First-principles data

As measured, Sb2Se3 (orthorhombic, Pbnm setting, Pnma) has an ionisation energy of 5.13 eV ((100) face, XPS valence band edge and secondary electron cut-off). At the r2SCAN+D4 level, a sheet of Sb2Se3 (Pnma) (3 layers) shows a VBM depth below vacuum of 5.14 eV.
At the HSE06@PBE level, a t-HfO2(100) slab (5.4 Å film) shows a VBM depth below vacuum of 6.01 eV.
According to r2SCAN, a Pb2SnSeTe2(100) slab (Imm2) (6.7 Å film) has a VBM depth below vacuum of 4.31 eV.
At the r2SCAN level, Au substituting for Cd in a sheet of CdBr2 (1 in 12) shows a VBM depth below vacuum of 6.57 eV.